Compound; Space group; System; Functional; Remark; Result; lab value
Sn3GeSi; R3m; -2% biaxial strain in the (0001) plane; GGA-PBE; -; "length of lattice vector a 4.332 angstrom; cell parameter along the c axis 54.56 angstrom; D_calc 5.133 g/cc; mean nearest-neighbour (NN) spacing 2.617 angstrom; shortest bond length from Sn to its first coordination sphere 2.630 angstrom; d_max from Sn to its first coordination shell 2.883 angstrom"; -
cubic K2SiF6; Fm-3m; -; BLYP; -; volume 15.0 Å^3/atom; volume = 14.99 Å³/atom (diffraction)
GaInO₃; No. 8; -; GGA-PBE; -; theoretical minimum direct band gap 1.560 eV; GaInO3 (β-Ga2O3 type, C2/m): band gap = 3.3 eV (approximate)
AuCsO; No. 63; -; MACE-MPA-0+D3(BJ) (machine-learned potential); -; formation energy from the elements -0.84 eV/atom; -
PdSb; No. 194; initialized in the wurtzite phase; LAK; -; volume 26.7 Å^3/atom; -
Ga₄As₃Sb; No. 25; -; GGA-PBEsol; doubtful: the gap is so narrow that the bands may be crossed or inverted; theoretical minimum direct band gap 0.026 eV; GaAs0.75Sb0.25 (alloy, F-43m): band gap = 1.08 eV (film, 300 K, photoemission)
HgCd₂Se₃; No. 119; -; r²SCAN; -; volume 29.2 Å^3/atom; -
alpha-CsPbI3; Pm-3m; -; vdW-DF-cx; -; conduction-band effective mass 0.15 mₑ; -
AlSn₂; No. 139; -; GGA-PBEsol; -; N(E) within ~0.2 eV of EF 0.573 states/eV per atom; -
defect chalcopyrite HgGa2Se4; I-4; +0.75% uniaxial strain along [001]; MS2; -; conduction-band effective mass 0.13 mₑ; -
ZnCd₃S₂Se₂; No. 6; +1.5% [010] uniaxial strain; GGA-PBE; -; "d_max from Se to its first coordination shell 2.675 angstrom; mean lateral strain ε_lat -0.493 %"; -
In3AlO6; R3; +1.2% biaxial strain in the (0001) plane; MACE-MPA-0 (machine-learned potential); -; "E_strain 3.651 meV atom⁻¹; average in-plane stress (tensile positive) 4.047 GPa"; -
Rh₃Mo; No. 221; -; GGA-PBEsol; -; volume 13.8 Å^3/atom; Rh3Mo (P63/mmc): volume = 14.02 Å³/atom (diffraction)
HfO2; P42/nmc; -; PBE+D3(BJ); -; volume 11.2 Å^3/atom; HfO2 (P21/c): volume = 11.53 Å³/atom (diffraction)
TiZrPb₂O₆; No. 25; biaxial ε∥ = -0.5%, (001) plane; GGA-PBEsol; -; "length of lattice vector a 3.987 angstrom; lattice parameter b 7.893 angstrom; cell parameter along the c axis 4.311 angstrom; D_calc 7.950 g/cc; mean nearest-neighbour (NN) spacing 2.029 angstrom; shortest bond length from Pb to its first coordination sphere 2.471 angstrom"; -
rock-salt RbCl; No. 225; -; GGA-PBE; -; formation energy from the elements -1.99 eV/atom; formation enthalpy = -435.4 kJ/mol (B1, 298.15 K)